Calculated properties

Cs$_{2}$BaZrS$_{4}$ (P$\bar{3}$m1) | RPBE | formation enthalpy: -1.48 eV per atom
Sn$_{2}$Ge$_{5}$Si$_{5}$ (P3m1) | PBEsol | formation enthalpy: 0.08 eV per atom
RuPdGe$_{2}$ (P2$_{1}$) | PBE (remark: doubtful: it includes the strain energy of another functional's geometry) | formation enthalpy: -0.30 eV per atom
SnMoSe$_{4}$ (P2/m) | MACE-MPA-0 (machine-learned potential) (remark: doubtful: it includes the strain energy of another functional's geometry) | formation enthalpy: -0.30 eV per atom
CdSn$_{3}$O$_{4}$ (Cm) | PBE | formation enthalpy: -1.09 eV per atom
δ-AuSn (P6$_{3}$/mmc) | PBE | formation enthalpy: -0.15 eV per atom; vs experiment: formation enthalpy -30.8 kJ/mol (solution calorimetry)
LiLaSn$_{2}$O$_{6}$ (P4/mmm) | PBEsol | formation enthalpy: -2.17 eV per atom
GePbCSn (Pmm2) | optB86b-vdW (remark: doubtful: it includes the strain energy of another functional's geometry) | formation enthalpy: 0.80 eV per atom